| Crystal | Symmetry | Case | Theory | Remark | Result | experiment |
|---|---|---|---|---|---|---|
| Ge7C | Pmm2 | - | HSE | - | enthalpy of formation 0.29 eV/atom | - |
| CsKAg2ZrS4 | P2 | - | r²SCAN | - | volume 28.4 Å3/atom | - |
| AuIn2 | Fm-3m | -0.75% uniaxial strain along [110] | SOGGA11 | without LO-TO splitting | highest-frequency Γ mode without LO–TO splitting 124 cm⁻¹ | - |
| AuAsO2 | P21/m | (001) biaxial strain, ε∥ = +1.6%, ε⊥ = 0 | r²SCAN | - | mean long-wavelength refractive index 2.436 | - |
| In3Au2 | P-3m1 | - | LDA | - | lowest optical phonon frequency at Γ (imaginary shown as negative) 48.91 cm⁻¹ | - |
| InAgGeSe4 | I-4 | - | mBJ | - | theoretical band gap 1.76 eV | InAgGeSe4 (tetragonal): band gap 1.58 eV |
| Hg2Zn2Se2STe | Pm | - | r²SCAN | - | D_calc 6.669 g/cm^3; mean distance to the closest neighbouring atom 2.490 angstrom; lattice parameter a 6.917 angstrom; b lattice parameter 4.183 angstrom; cell length c 7.312 angstrom; ∠(a, c) of the conventional cell 90.56 ° | - |
| high-pressure rhombohedral KO3Cl | - | - | HSE | doubtful: it relaxed to a cell whose proportions differ from the given one's by over 8% | theoretical minimum direct energy gap 7.191 eV | KO3Cl (P21/m): band gap 8.0 eV (reflection and photoemission yield spectra) |
| antimony pentaselenide | C2/c | - | GGA-PBEsol | without LO-TO splitting | highest-frequency Γ mode without LO–TO splitting 219 cm⁻¹ | - |
| Pt5W | P-62m | at 3 GPa | GGA-PBEsol | - | DOS within ~0.2 eV of EF 1.068 states/eV per atom | - |
| Sn2SSeTe2 | C2 | - | GGA-PBEsol | - | bulk modulus B 22 GPa | - |
| Al2CO | I-42d | - | PET-OMat-S (machine-learned potential) | - | bulk modulus B 149 GPa | - |
| KIrS2 | R3m | - | r²SCAN | - | enthalpy of formation -0.87 eV/atom | - |
| La2Ag | P4/mmm | - | r²SCAN | - | enthalpy of formation -0.17 eV/atom | - |
| CsRbNa2S2 | P4mm | - | WC | - | bulk modulus B 24 GPa | - |
| Zn2PdPt3Y2 | P3m1 | - | GGA-PBEsol | - | DOS within ~0.2 eV of EF 0.393 states/eV per atom; isotropic shear modulus μ (Hill approximation) 47.24 GPa; Hill-averaged Young's modulus 126.8 GPa; elastic stiffness c11 204.9 GPa; elastic stiffness c12 117.9 GPa; elastic stiffness c13 91.90 GPa | - |
| W2NbSi6 | Fmmm | - | GGA-PBEsol | - | volume 13.7 Å3/atom | - |
| polar orthorhombic zirconia | - | - | LAK | - | theoretical minimum direct energy gap 4.616 eV | ZrO2 (monoclinic, P21/c): smallest direct gap 5.3 eV (electron energy loss spectroscopy) |
| FeAlO3 | Amm2 | - | r²SCAN | not the ground state | net spin moment 1.00 μB/atom | FeAlO3 (orthorhombic, Pna21): saturation moment per atom 0.08 μB (powder, approximate, spontaneous magnetization per Fe) |
| ScY2AgC | P4/mmm | same cell size and shape as MgY2ScC | r²SCAN+SOC | - | DOS within ~0.2 eV of EF 1.083 states/eV per atom | - |
| AlGa2AsS3 | Cm | - | PBE0-1/3 | - | bulk modulus B 46 GPa | - |
| ZnBa2O2ClBr | I4mm | - | r²SCAN | - | volume 21.5 Å3/atom | - |
| AcLaTl2Se2S2 | P2/m | +2.25% shear strain between [010] and [100] | HSE | - | theoretical band gap 2.53 eV | - |
| Na2KP | Pmmn | - | r²SCAN0 | - | volume 27.7 Å3/atom | - |
| Ga3RuCaLi | R3m | (0001) biaxial strain, ε∥ = +1.5%, ε⊥ = 0 | r²SCAN | - | DOS within ~0.2 eV of EF 0.599 states/eV per atom; average in-plane normal stress (+ tensile, − compressive) 2.510 GPa | - |
| CuBaGe3 | I4mm | - | HISS | - | theoretical band gap 0.00 eV | - |
| BiSAt | P21/m | uniaxially strained by +4.5% along [100], zero transverse strain | BEEF-vdW | - | energy difference ΔE with respect to the unstrained lattice 2.206 meV atom⁻¹; axial stress under uniaxial loading (tensile positive) 0.375 GPa | - |
| BaNa2SiS4 | I-42m | - | vdW-DF-C09 | - | reciprocal of the direction-averaged inverse hole effective mass 1.224 m₀ | - |
| AlGaIn2P4 | Cm | (100) biaxial strain, ε∥ = -3.6%, ε⊥ = 0 | LMBJ | - | theoretical band gap 1.77 eV | unstrained Al0.25Ga0.25In0.5P (alloy, F-43m): band gap 2.25 eV (disordered alloy, at direct-indirect crossover composition) |
| CsI2 | C2/m | sheared by +6.75% between the [010] and [100] axes | r²SCAN | - | mean distance to the closest neighbouring atom 3.345 angstrom; minimum distance from I to its nearest neighbors 2.883 angstrom; longest I–neighbour distance in the first coordination sphere 3.295 angstrom | - |
| GaZnPdSr | R3m | - | r²SCAN | - | basal-plane ρλ 13.46 10⁻¹⁶ Ω m²; bulk resistivity × MFP, c direction 52.05 10⁻¹⁶ Ω m² | - |
| strontium orthogermanate | P21/m | - | r²SCAN+D3(BJ)-ATM | - | volume 15.5 Å3/atom | - |